DFT results

Compound	Symmetry	System	Functional	Remark	Result	measured
NiTi2	P-3m1	-	MACE-MPA-0 (machine-learned potential)	-	softest optical mode frequency at q = 0 (negative if unstable) 50.78 cm-1	-
Sc2SeN	P4/mmm	-	GGA-PBEsol	-	Debye temperature from elastic constants 560.8 K	-
Sc2GaN3	I4/mmm	-	PET-MAD-S 1.6 (machine-learned potential)	-	volume per atom 10.8 Å^3/atom	-
AlB2-type MgB2	P6/mmm	-1.6% biaxial strain in the (11-20) plane	GGA-PBEsol	-	electrical resistivity at 300 K 5.1 micro-ohm cm	unstrained MgB2 (P6/mmm): resistivity = 16 μΩ cm (single crystal, 270 K, approximate)
wurtzite carborundum	-	+1.5% (10-10) biaxial strain	GGA-PBE	-	calculated direct band gap 3.883 eV	unstrained SiC (3C, F-43m): smallest direct gap = 6.0 eV (298 K)
Y2ScGaN4	R-3m	-	GGA-PBEsol	-	Debye temperature from elastic constants 550.5 K	-
beta-BaCu2S2	-	+1.5% (001) biaxial strain	GGA-PBE	-	elastic strain energy 2.911 meV per atom; avg. in-plane stress (+ = tension) 1.625 GPa	-
beta-Sn	I41/amd	-1.6% biaxial strain in the (001) plane	GFN1-xTB (tight binding)	without LO-TO splitting	highest phonon wavenumber at q = 0 (without LO–TO splitting) 225 cm-1	unstrained Sn (beta-Sn, body-centred tetragonal, I41/amd): highest zone-centre phonon = 125.1 cm⁻¹ (300 K, Raman scattering)
CsCl-type MgAg	-	-	r²SCAN	without LO-TO splitting	highest phonon wavenumber at q = 0 (without LO–TO splitting) 205 cm-1	-
strontiofluorite (strontium difluoride)	-	3 GPa	DFT-LDA	-	calculated energy band gap 7.10 eV	-
MgGa2GeN4	I-4	-	vdW-DF-cx	-	calculated energy band gap 1.84 eV	-
AuCu3-type ScPd3	-	-	DFT-LDA	-	average DOS within approximately ±0.2 eV of the Fermi level 0.641 states/eV per atom; ⟨v_F⟩ 3.746 10⁵ m/s	-
rock-salt barium monoselenide	Fm-3m	+0.75% (001) biaxial strain	GGA-PBE	-	volume per atom 37.6 Å^3/atom	unstrained BaSe (Fm-3m): volume = 35.94 Å³/atom (diffraction)
rock-salt scandium monoarsenide	-	-	r²SCAN	-	λ_e-ph 0.099; electron mean free path at 300 K 31.25 nm	-
CuNiAl3	P3m1	-	GGA-PBEsol	-	average DOS within approximately ±0.2 eV of the Fermi level 0.198 states/eV per atom; modulus of rigidity (Hill average) 87.68 GPa; Young's modulus (Voigt–Reuss–Hill average) 214.8 GPa; elastic stiffness constant C11 238.2 GPa; elastic stiffness constant C12 81.60 GPa; elastic stiffness constant C13 59.50 GPa	-
B2 MgY	-	+2.4% axial strain in the [110] direction	GGA-PBEsol	without LO-TO splitting	highest phonon wavenumber at q = 0 (without LO–TO splitting) 232 cm-1	-
LiNiBC	P4/nmm	-	DFT-LDA	doubtful: the cell is unstable against strain in DFT	elastic stiffness constant C11 53.20 GPa; elastic stiffness constant C12 135.1 GPa; elastic stiffness constant C13 78.41 GPa; elastic stiffness constant C33 99.74 GPa; elastic stiffness constant C44 -54.42 GPa	-
rock-salt indium(II) selenide	Fm-3m	-	GGA-PBEsol	-	ρ_calc 6.570 g/cm³; average nearest-neighbor distance ⟨d_NN⟩ 2.904 Å; lattice parameter along the a axis 5.808 Å; ⟨d⟩ from the Se site to its 6 NNs 2.904 Å	InSe (rhombohedral, R3m): density = 5.53 g/cm³
Heusler TiCu2Al	-	8 GPa	EAM (force field)	-	volume per atom 13.4 Å^3/atom	TiCu2Al (Fm-3m) at ambient pressure: volume = 13.66 Å³/atom (diffraction)
HgZnS2	P3m1	-	GLLB-SC	-	orientationally averaged effective hole mass (harmonic average) 0.337 m_0	-
PtAl3	P-6m2	-	GGA-PBEsol	without LO-TO splitting	highest phonon wavenumber at q = 0 (without LO–TO splitting) 345 cm-1	-
zinc-blende aluminium arsenide	-	-0.5% axial strain in the [001] direction	GGA-PBEsol	-	bulk elastic modulus 73 GPa	unstrained AlAs (F-43m): bulk modulus = 74 GPa (X-ray diffraction in a diamond anvil cell)
zinc metasilicate ilmenite	-	-	GGA-PBEsol	-	volume per atom 9.0 Å^3/atom	ZnSiO3 (C2/c): volume = 11.05 Å³/atom (diffraction)
Ni2RuGa3	P-3m1	-	GGA-PBEsol	-	average DOS within approximately ±0.4 eV of the Fermi level 0.546 states/eV per atom; highest phonon frequency at q = 0 for the cell used in the calculation 253.1 cm-1	-
cubic calcium difluoride	-	-	PET-MAD-S 1.6 (machine-learned potential)	-	volume per atom 13.5 Å^3/atom	volume = 13.58 Å³/atom (diffraction)
ZrB2	P6/mmm	on the lattice of TaB2	r²SCAN	-	basal-plane resistivity due to electron-phonon scattering at 300 K 3.145 micro-ohm cm; c-axis ρ_e-ph at 300 K 4.016 micro-ohm cm; λ_e-ph 0.110; electron mean free path at 300 K 68.96 nm	unstrained ZrB2 (AlB2-type hexagonal, P6/mmm): resistivity = 10 μΩ cm (ceramic, 300 K, four-probe ac resistivity)
diamond (carbon)	-	-1% (001) biaxial strain	GW (G₀W₀@PBE)	-	calculated direct band gap 7.308 eV	unstrained C (diamond, Fd-3m): smallest direct gap = 7.5 eV (approximate)
PtCu2Al	Fm-3m	-	GGA-PBEsol	-	softest optical mode frequency at q = 0 (negative if unstable) 165.4 cm-1	-
Cd2ZnSeTe2	I-4m2	-	Stillinger-Weber (force field)	without LO-TO splitting	highest phonon wavenumber at q = 0 (without LO–TO splitting) 266 cm-1	-
wurtzite InN	P63mc	+0.5% uniaxial strain along [0001]	GFN1-xTB (tight binding)	-	volume per atom 17.4 Å^3/atom	unstrained InN (P63mc): volume = 15.39 Å³/atom (diffraction)
AlB2-type ScB2	P6/mmm	-	GGA-PBEsol	-	average DOS within approximately ±0.4 eV of the Fermi level 0.301 states/eV per atom; modulus of rigidity (Hill average) 203.1 GPa; Young's modulus (Voigt–Reuss–Hill average) 455.4 GPa; elastic stiffness constant C11 513.1 GPa; elastic stiffness constant C12 50.94 GPa; elastic stiffness constant C13 75.70 GPa	Young's modulus = 480 GPa (experiment quoted from Levchenko et al.)
zinc-blende aluminium phosphide	-	4.5 GPa	PET-OMAD-S (machine-learned potential)	-	volume per atom 19.5 Å^3/atom	-